First-principles data

DFT (PBEsol) predicts that a two-dimensional (2D) nanosheet of PbSnGeTe₄ has a density of states within about 0.2 eV of the Fermi level of 0.521 states/eV per atom.

DFT (PBE) predicts that ordered MnSe₀.₅Te₀.₅ (P6̄m2) (remark: doubtful) has a density of states within about 0.2 eV of the Fermi level of 0.189 states/eV per atom.

DFT (PBEsol) gives ScTi₂V (Pmm2) a density of states within about 0.2 eV of the Fermi level of 1.290 states/eV per atom and a mean Fermi velocity of 1.944 10⁵ m/s.

DFT (PBEsol) gives hcp osmium (at 2.5 GPa) a density of states within about 0.2 eV of the Fermi level of 0.577 states/eV per atom and a mean Fermi velocity of 8.117 10⁵ m/s.

r2SCAN meta-GGA gives ordered Hf₀.₅Zr₀.₅C (R3̄m) (+2% biaxial strain in the (0001) plane) a density of states within about 0.2 eV of the Fermi level of 0.128 states/eV per atom.

PBEsol+SOC gives TaSi (Fm3̄m) a density of states within about 0.2 eV of the Fermi level of 0.619 states/eV per atom and a mean Fermi velocity of 6.197 10⁵ m/s.

revPBE predicts that MnCo₃ (R3̄m) (-1.5% biaxial strain in the (0001) plane) has a density of states within about 0.2 eV of the Fermi level of 1.118 states/eV per atom, a mean Fermi velocity of 2.909 10⁵ m/s, a spin polarisation near the Fermi level of -39.65 % and a largest spin moment on one atom of 2.813 μB. Measurements on unstrained Co0.75Mn0.25 (alloy, Fm-3m) find an ordered moment of 0.6 μB (for Co, average moment).

DFT (PBE) predicts that a two-dimensional (2D) nanosheet of MoReS₄ (-1.6% biaxial strain in its plane) has a density of states within about 0.2 eV of the Fermi level of 0.494 states/eV per atom, an energy relative to the unstrained cell of 4.943 meV/atom and a mean in-plane stress, positive in tension of -1.873 N/m.